Simulation summary

[r²SCAN+rVV10] Tl₃PS₃ (R3m): density = 6.86 g/cm³, energy above competing phases = 44 meV/atom, cohesive energy = 3.25 eV/atom
[PBEsol, at 300 K with vibrations] Li₅Cu₃S₄ (Pm): volume at 300 K with vibrations by PBEsol = 13.73 Å³ per atom
[r2SCAN meta-GGA] ZrMn₂ (P6₃/mmc): bulk modulus = 85 GPa; vs lab value: bulk modulus = 150 GPa (powder, high-pressure X-ray diffraction)
[r2SCAN meta-GGA] Na₂CrCl₄ (P2₁/c): theoretical band gap = 1.43 eV
[PBE0] NaLi2AlF6 (Pna21): formation energy = -3.33 eV per atom
[r2SCAN meta-GGA] CaEu₃Si₂O₈ (P3̄m1): formation energy = -3.21 eV per atom
[r2SCAN meta-GGA] V₂W₁₅P₃ (Amm2), non-spin-polarized: volume = 15.2 Å³ per atom
[DFT (PBE)] LiIn₂AlS₅ (P2₁): formation energy = -0.87 eV per atom
[RPBE] Mg(OH)₂ (Fdd2), compare: structure: volume in RPBE = 8.29 Å³ per atom, formation energy in RPBE = -1.535 eV per atom; vs lab value: Mg(OH)2 (brucite, P-3m1): formation enthalpy = -924.5 kJ/mol (298 K, calorimetry); Mg(OH)2 (P-3m1): volume = 8.15 Å³/atom (diffraction)
[r2SCAN meta-GGA] Rb₂KCoF₆ (Immm), bands: r2scan: width W of the frontier d bands = 2.79 eV, strongest hopping in the frontier d bands = 0.019 eV, spread of the frontier d orbitals' levels = 2.65 eV
[r2SCAN meta-GGA] hexagonal LiZnSb (P6₃mc): density = 5.31 g/cm³, cohesive energy = 2.32 eV/atom; vs lab value: density = 5.222 g/cm³ (GaGeLi type)
[HSE06 hybrid DFT] PbGe₂O₆ (P312): theoretical least direct gap = 1.26 eV